First-principles data

PBEsol gives Li₂PbGeTe₂SSe in Cm a volume per atom of 24.7 Å³ per atom.
PET-OMat-S (machine-learned potential) predicts that VCrB₂ in Amm2 (under an applied pressure of 10 GPa) has a volume per atom of 8.4 Å³ per atom.
HSE06 predicts that Hf₂Mn₃Fe in R3̄m (-1% strain applied along the [0001] axis) (remark: doubtful) has a volume per atom of 17.2 Å³ per atom.
PBEsol gives NbNi₂Zn₃ in P4/mmm a volume per atom of 12.8 Å³ per atom.
r²SCAN+SOC predicts that LuScIn₄S₈ in C2/m ((010) in-plane biaxial strain of -1%) has a volume per atom of 23.7 Å³ per atom.
As measured, Ag3In (Pm-3m) has a volume of 17.79 Å³/atom (diffraction). PBEsol predicts that α′-Ag₃In has a volume per atom of 17.7 Å³ per atom.
Experimentally, ScVO4 (I41/amd) has a volume of 11.79 Å³/atom (296 K, diffraction). PBEsol gives zircon-type ScVO₄ a volume per atom of 11.6 Å³ per atom.
rVV10 predicts that Mg₂Al₂Te₄Se in P3̄m1 (-0.5% strain applied along the [11̄00] axis) has a volume per atom of 29.3 Å³ per atom.
PET-MAD-S 1.6 (machine-learned potential) gives TiZn in P4/nmm a volume per atom of 15.5 Å³ per atom.
PBEsol predicts that NbIr3Si4 in R3 has a volume per atom of 14.0 Å³ per atom.
BEEF-vdW gives HfTiSnPtSe₈ in P2/m (remark: doubtful: it relaxed to a cell whose proportions differ from the given one's by over 8%) a volume per atom of 26.8 Å³ per atom.
PET-OMat-S+D3(BJ) (machine-learned potential) predicts that CsHS in P2₁/m has a volume per atom of 30.0 Å³ per atom.
BEEF-vdW gives stannite Cu2MnSnS4 in I-42m (+1.5% biaxial strain in the (110) plane) a volume per atom of 21.6 Å³ per atom.
GFN1-xTB (tight binding) gives Al₄PAs₂Sb in P4̄2m a volume per atom of 22.4 Å³ per atom.
HSE06 predicts that Sr₂Au₄ZnAgAl₄ in C2/m (under an applied pressure of 0.5 GPa) has a volume per atom of 21.1 Å³ per atom.
r2SCAN predicts that ordered Cd₀.₂₅Zn₀.₇₅Se in P4̄m2 ((110) in-plane biaxial strain of -1.5%) has a volume per atom of 23.9 Å³ per atom.
HSE06 predicts that Mg3NP in Pm-3m has a volume per atom of 14.2 Å³ per atom.
Experimentally, unstrained ZrN (Fm-3m) has a volume of 11.99 Å³/atom (diffraction). r²SCAN-L predicts that ZrN in P6̄2m ((0001) in-plane biaxial strain of +2.4%) has a volume per atom of 13.7 Å³ per atom.
r²SCAN+D3(BJ)+SOC predicts that Sc₃In₃Ga₂N₈ in P2/m ((010) in-plane biaxial strain of -2.4%) has a volume per atom of 10.9 Å³ per atom.
r²SCAN+SOC gives Cs₂AgTlCl₄F₂ in I4/mmm a volume per atom of 26.3 Å³ per atom.
PBEsol gives MnRh₂ in C2/m (remark: not the ground state) a volume per atom of 13.1 Å³ per atom.
PET-OMAD-S (machine-learned potential) gives ordered K₂Te₀.₅Se₀.₅ in P4/mmm a volume per atom of 40.3 Å³ per atom.
r2SCAN predicts that Mg₂PbSiP₄ in I4̄ has a volume per atom of 23.6 Å³ per atom.
r²SCAN+rVV10 gives Ti₂AlN in P6₃/mmc a volume per atom of 13.0 Å³ per atom.